Computed values

intermetallic W$_{3}$Rh (Pm$\bar{3}$m) was studied in AM05, where its volume per atom equals 15.0 Å³ per atom.

Within LDA, CuAlTe2 (I-42d) is found to have a volume per atom of 26.4 Å³ per atom.

Within HSE06, magnesium silver gallium sulfide (Mg$_{2}$AgGaS$_{4}$) (I$\bar{4}$2m) is found to have a volume per atom of 22.2 Å³ per atom.

Within vdW-DF-cx, Hf2NbCN2 (I4mm) is found to have a volume per atom of 11.5 Å³ per atom.

Within HISS, intermetallic TiMnCoSn (F$\bar{4}$3m) is found to have a volume per atom of 13.3 Å³ per atom.

Within r²SCAN+D3(BJ), ordered PtSe$_{1.2}$Te$_{0.8}$ (P3m1) (uniaxial strain ∥ [11$\bar{2}$0]: +0.75%) is found to have a volume per atom of 22.1 Å³ per atom.

Within HISS, barium iridium zinc nitride (Ba$_{2}$IrZnN) (P4/mmm) (uniaxial strain ∥ [110]: +2%) is found to have a volume per atom of 25.5 Å³ per atom.

Within r²SCAN+rVV10, W$_{3}$Nb$_{2}$MoRu$_{3}$Ni$_{3}$ (P$\bar{1}$) is found to have a volume per atom of 14.0 Å³ per atom.

When C2F6O3 (P-1) at ambient pressure is measured, the volume is 12.73 Å³/atom (diffraction). Within r²SCAN+rVV10, C$_{2}$F$_{6}$O$_{3}$ (P$\bar{1}$) (4.5 GPa) is found to have a volume per atom of 9.7 Å³ per atom.

LaSeF (P63/mmc) was studied in PBEsol, where its volume per atom equals 20.5 Å³ per atom.

lanthanum gold selenide (LaAuSe$_{2}$) (C2/m) (biaxially strained by -3% in the (001) plane) was studied in optB86b-vdW, where its volume per atom equals 28.2 Å³ per atom.

Within rMS-RPBEl, ordered AlAs$_{0.25}$Sb$_{0.75}$ (Pmm2) is found to have a volume per atom of 28.4 Å³ per atom.

barium gold germanide (BaAu$_{2}$Ge$_{2}$) (I4/mmm) was studied in mBEEF, where its volume per atom equals 22.6 Å³ per atom.

intermetallic Sc$_{3}$CuIn$_{2}$ (P4/mmm) was studied in HSE06, where its volume per atom equals 20.7 Å³ per atom.

Within PBEsol, Cu2STe (P-4m2) (+0.8% biaxial strain in the (100) plane) is found to have a volume per atom of 20.2 Å³ per atom.

Sr2AsBr (No. 166) (biaxial ε_∥ = +3.6%, (0001) plane) was studied in r2SCAN, where its volume per atom equals 34.6 Å³ per atom.

Within HSE06, GaAlNP (R3m) (biaxially strained by -1% in the (0001) plane) is found to have a volume per atom of 15.2 Å³ per atom.

Sr$_{4}$H$_{5}$F$_{3}$ (P$\bar{4}$3m) was studied in LDA, where its volume per atom equals 15.4 Å³ per atom.

titanium hafnium tantalum germanide (TiHfTaGe$_{6}$) (P2) was studied in PBEsol, where its volume per atom equals 16.1 Å³ per atom.

ordered NbW$_{0.25}$Mo$_{0.75}$ (P4/mmm) was studied in r²SCAN+SOC, where its volume per atom equals 16.7 Å³ per atom.

Li$_{2}$GeTe$_{3}$ (Imm2) was studied in r2SCAN, where its volume per atom equals 30.4 Å³ per atom.

Experimentally, unstrained TiN (Fm-3m) has a volume of 9.49 Å³/atom (diffraction). rock-salt titanium nitride (Fm$\bar{3}$m) (biaxially strained by -1.2% in the (111) plane) was studied in r²SCAN-L, where its volume per atom equals 9.4 Å³ per atom.

ordered In$_{0.25}$Al$_{0.25}$Ga$_{0.5}$P$_{0.75}$As$_{0.25}$ (Pm) was studied in GFN1-xTB (tight binding), where its volume per atom equals 23.0 Å³ per atom.

Ba2Zn2SiGa (P-6m2) was studied in PBEsol, where its volume per atom equals 26.6 Å³ per atom.

Within PET-OMat-S (machine-learned potential), Zn5SSe4 (R3m) is found to have a volume per atom of 22.9 Å³ per atom.

Within r²SCAN+SOC, beryllium cadmium zinc telluride (Be$_{2}$CdZn$_{2}$Te$_{5}$) (R3m) is found to have a volume per atom of 27.4 Å³ per atom.

ordered Ga$_{0.5}$Al$_{0.5}$N (R$\bar{3}$m) (1.5 GPa) was studied in mBEEF, where its volume per atom equals 8.7 Å³ per atom.

ordered W$_{1.5}$Mo$_{1.5}$Ru (P$\bar{4}$m2) was studied in r²SCAN+SOC, where its volume per atom equals 15.3 Å³ per atom.

Experimentally, PdF3 (R-3c) has a volume of 12.78 Å³/atom (diffraction). Within PBEsol, PdF$_{3}$ (palladium trifluoride) (R$\bar{3}$c) is found to have a volume per atom of 13.4 Å³ per atom.

Fr$_{2}$AgBiBr$_{2}$Cl$_{4}$ (I4/mmm) was studied in PET-MAD-S 1.6 (machine-learned potential), where its volume per atom equals 33.2 Å³ per atom.

Ba4Zr3PbO12 (Im-3m) (-0.8% uniaxial strain along [111]) was studied in r2SCAN, where its volume per atom equals 15.0 Å³ per atom.

MgPbC$_{4}$N$_{4}$S$_{4}$ (I$\bar{4}$) was studied in LDA (remark: doubtful: it relaxed to a cell whose proportions differ from the given one's by over 8%), where its volume per atom equals 17.5 Å³ per atom.